First-principles data

| Compound | Space group | Case | Theory | Remark | Result | measured |
|---|---|---|---|---|---|---|
| (110) LaYPt2 surface | No. 38 | 10.2-Å-thick slab | r2SCAN+SOC | - | E_surf 1.03 J m-2 | - |
| Zr5NbC6 | C2/m | - | r2SCAN+SOC | - | DOS near E_F (about ±0.4 eV) 0.183 states/eV per atom | - |
| (010) CsVCl6 surface | No. 12 | 10.3-Å-thick slab | HSE03 | doubtful: it includes the strain energy of another functional's geometry | E_surf 0.03 J m-2 | - |
| Cu2Al | P-3m1 | (10-10) surface, 10.7 Å film | r²SCAN | doubtful: the cell's symmetry or starting geometry may have kept it from a lower structure | E_surf 1.75 J m-2 | - |
| GaAlSe3 | No. 36 | 2D sheet, 1 ML | r2SCAN+D3(BJ) | - | theoretical lowest direct bandgap 2.568 eV | - |
| Rh3NiAl4 | No. 123 | Cu_{Rh} defect (14-fold site), substitution level 1/12 | HSE | - | substitution energy 2.35 eV | - |
| Ni2GeO4 | Fd-3m | Rh substituting for Ge, 1 in 4 | HSE | doubtful: it includes the strain energy of another functional's geometry | substitution energy 5.38 eV | - |
| MgCdSeTe | No. 9 | V_{Cd}⁰ defect, simulation box of 32 atoms | DD-RSH-CAM | - | theoretical width of the largest electronic gap close to E_F 2.474 eV; theoretical E_gap (HOMO-LUMO) 2.474 eV | - |
| InGaAs2 | I-42d | - | HSE | - | formation energy per atom -0.40 eV atom⁻¹ | - |
| (11-20) SrAuAs surface | No. 187 | 4.4-Å-thick slab | GGA-PBEsol | - | E_surf 0.86 J m-2 | - |
| MgLi3 | No. 221 | Pb_{Li} defect, substitution level 1/24 | GGA-PBEsol | - | average distance from the dopant site to its 12 nearest neighbors 3.038 angstrom; volume change per atom -0.499 % | - |
| ZrGaAl2 | I4/mmm | - | GGA-PBEsol | - | DOS near E_F (about ±0.4 eV) 0.329 states/eV per atom | - |
| Fe5Si3 | No. 229 | - | WC | - | magnetic moment per atom 0.47 μB per atom | Fe5Si3 (D8_8 (Mn5Si3 type), P63/mcm): saturation moment per atom 0.606 μB (0 K) |
| Na2PtSe2 | No. 36 | Cd_{Na} defect (8-fold site), substitution level 1/12 | r2SCAN+rVV10 | - | theoretical width of the largest electronic gap close to E_F 0.796 eV; theoretical E_gap (HOMO-LUMO) 0.000 eV | - |
| MgLa2Y | No. 99 | Y_{La}⁰ defect (next to 8 La and 4 Y), simulation box of 32 atoms | GGA-PBEsol | - | DOS near E_F (about ±0.4 eV) 1.255 states/eV per atom | - |
| (10-10) Hf2CrB6 surface | No. 191 | 9.2-Å-thick slab | HSE | - | theoretical bandgap 0.00 eV | - |
| Ac2SiBr2 | No. 164 | 2D sheet, 2-layer | N12 | - | valence band maximum below the vacuum level 4.51 eV | - |
| (11-20) CdGaSbTe surface | No. 160 | 8.8-Å-thick slab | HSE | - | E_surf 0.33 J m-2 | - |
| InGaSSe | No. 12 | As_{S} defect, substitution level 1/6 | HSE06+D3(BJ) | - | theoretical width of the largest electronic gap close to E_F 1.328 eV; theoretical E_gap (HOMO-LUMO) 0.000 eV | - |
| Cd2Hg2Zn3Te7 | No. 8 | Cd_{Hg}⁰ defect (site 2 of 2), 42-atom supercell, elemental reference states | optB88-vdW | doubtful: it includes the strain energy of another functional's geometry | defect formation energy -0.77 eV | - |
| (101) Nb5Se4 surface | No. 87 | 6.4-Å-thick slab | HSEsol | - | theoretical bandgap 0.00 eV | bulk Nb5Se4 (I4/m): band gap 0 eV (a metal, no gap) |
| (010) Cd2Zn3S4Se surface | No. 44 | 7.9-Å-thick slab | HSE | - | theoretical bandgap 2.51 eV | - |
| (001) CdSnGe2O6 surface | No. 15 | 10.5-Å-thick slab | HSE12s | - | conduction band minimum below the vacuum level 3.54 eV | - |
| KNaMnH6 | No. 216 | - | LDA (VWN) | - | max. atomic spin moment m_s 2.867 μ_B | - |
| Sr2CaNAs | No. 74 | C_{As} defect, substitution level 1/6 | GGA-PBEsol | - | substitution energy 5.86 eV | - |
| Sr3RhIn3Sn2 | No. 189 | - | GGA-PBEsol | - | formation energy per atom -0.54 eV atom⁻¹ | - |
| Cu3NbS2Te2 | No. 35 | V_{Nb}⁰ defect, simulation box of 32 atoms | r2SCAN+D3(BJ) | doubtful: the moment doesn't fit the electron count, so bands are partly filled on this k-mesh | net spin magnetisation per cell 1.148 μ_B; max. atomic spin moment m_s 0.164 μ_B | - |
| LaVNiP2 | No. 119 | Ca_{La} defect, substitution level 1/5 | PBEsol+DMFT | - | max. long-lived d moment (PM state) 0.763 μ_B; largest instantaneous d-shell magnetic moment 1.998 μ_B | - |
| Fe5Ge | P-3m1 | neutral Fe-on-Ge antisite, 36-atom cell, Fe-rich | PET-OMat-S (machine-learned potential) | - | defect formation energy -0.06 eV | - |
| Sr2Au4Ga3Ge | No. 21 | - | vdW-DF2 | doubtful: it relaxed to a cell whose proportions differ from the given one's by over 8% | DOS near E_F (about ±0.4 eV) 0.492 states/eV per atom | - |
| SrCoAsO6 | No. 149 | F_{i}⁰ defect, simulation box of 27 atoms | HSE | - | largest displacement of a host atom 2.588 angstrom | - |
| Sr2PdAg | No. 11 | - | GGA-PBEsol | - | compression modulus 38 GPa | - |